formula; symmetry; system; functional; theoretical minimum direct band gap [eV]; experiment
rhombohedral Ba₂BiTaO₆; -; -; HSE06@PBE; 3.792; Ba2BiTaO6 (R-3): band gap = 3.2 eV (film, 40 nm, optical absorption)
tetragonal ordered LiTa₀.₅Nb₀.₅O₃; P4/m; -; GGA-PBE; 2.388; -
SrPbTiSnO6; Pmmm; on the lattice of BaSrTiSnO6; PW91; 2.378; -
h-MgO; P6₃/mmc; at 4 GPa; GW (G0W0 from PBE); 5.977; MgO (Fm-3m) at ambient pressure: band gap = 7.8 eV (direct)
cubic double perovskite Sr₂AlSbO₆; -; at 15 GPa; HSE06@PBE; 4.622; -
rhombohedral Sc₃YGaN₅; R3m; -; r²SCANh; 2.288; -
tetragonal ZnSnO₂; P4mm; -; HSE06@PBE; 2.487; -
WMoTe4; P-6m2; -; rev-vdW-DF2; 0.922; -
monoclinic PbGa₂O₄; Cc; -; PBE0@PBE; 5.637; -
trigonal ordered Cd₀.₅Zn₀.₅O; P3m1; on the lattice of MgZnO2; r²SCAN+rVV10; 0.365; -
cubic ordered Sn₀.₅Si₀.₅O₂; F4̄3m; -; r²SCAN; 3.872; -
cubic ordered Mg₀.₇₅Cd₀.₂₅O; Pm3̄m; -1% biaxial strain in the (110) plane; GLLB-SC; 4.825; -